DFT results

| compound | symmetry | system | functional | remark | result | lab value |
|---|---|---|---|---|---|---|
| CsInVF5 | Imma | - | PBE+U | - | energy of formation -2.9 eV per atom | - |
| Pt7NiGe2Si6 | Pm, No. 6 | uniaxial [100] strain of -1.6% | SevenNet-0 (machine-learned potential) | - | volume 15 Å³ per atom | - |
| intermetallic Ag2CoSn | Fm-3m, No. 225 | - | MACE-MPA-0 (machine-learned potential) | - | volume 17 Å³ per atom | - |
| Li2NiMn3O8 | R-3m | +0.5% biaxial strain in the (0001) plane | LDA+U | not the ground state | net moment 0.8 μB per atom | unstrained LiNi0.5Mn1.5O4 (cation-ordered cubic spinel, P4332): saturation moment per atom 0.4571 μB (powder, 2 K, VSM magnetization isotherm) |
| Cd7HgS8 (cadmium mercury sulfide) | Cm, No. 8 | - | SevenNet-0 (machine-learned potential) | - | lowest optical phonon at the zone centre (negative if imaginary) 30.87 cm⁻¹ | - |
| intermetallic MnNi | P-6m2, No. 187 | - | AM05 | not the ground state; doubtful | calculated band gap 0.0 eV | MnNi (L1_0, P4/mmm): band gap 0 eV (a metal, no gap) |
| intermetallic CuPt | P-6m2, No. 187 | - | PBEsol | - | density of states within about 0.2 eV of the Fermi level 0.411 states/eV per atom; mean Fermi velocity 7.511 10⁵ m/s; Drude plasma energy (mean over directions) 6.963 eV; Drude plasma energy (in the basal plane) 7.717 eV; Drude plasma energy (along c) 5.131 eV; resistivity times mean free path, ρλ (mean over directions) 8.043 10⁻¹⁶ Ω m² | - |
| ScInN2 | R-3m | - | PET-OMat-S (machine-learned potential) | - | energy of formation -0.8 eV per atom | - |
| AuTe2Cl | Cmcm, No. 63 | uniaxial strain ∥ [100]: +1%, transverse dimensions constant | PBE | - | mean distance to the nearest neighbour 2.854 Å; shortest distance from Cl to its first shell of neighbours 3.241 Å; longest distance from Cl to its first shell of neighbours 3.674 Å | - |
| hexagonal close-packed ruthenium metal | - | - | MS2 | - | volume 13 Å³ per atom | volume 13.55 Å³/atom (diffraction) |
| CsKTeCl6 | F-43m, No. 216 | uniaxial [110] strain of -1% | PBE | - | energy relative to the unstrained cell 0.351 meV/atom; uniaxial stress, positive in tension -0.142 GPa | - |
| HfZrC2 | R-3m | - | optB88-vdW | - | density of states within about 0.2 eV of the Fermi level 0.144 states/eV per atom | - |